Simulation summary

Within WC, Cs<sub>6</sub>OS<sub>2</sub> in P-3m1, no. 164 (under 0.5 GPa pressure) is found to have a volume of 33.1 Å³ per atom. Within r²SCAN, CuPt in Pmmn, no. 59 is found to have a volume of 13.8 Å³ per atom. Within LDA, ZrHf in P-6m2, no. 187 (biaxial ε<sub>∥</sub> = +1%, (0001) plane) is found to have a volume of 21.6 Å³ per atom. C22H12S2 in P21 (at 4 GPa) was studied in r²SCAN+D4, where its volume equals 8.6 Å³ per atom. Experimentally, C22H12S2 (P21) at ambient pressure has a volume of 10.66 Å³/atom (293 K, diffraction).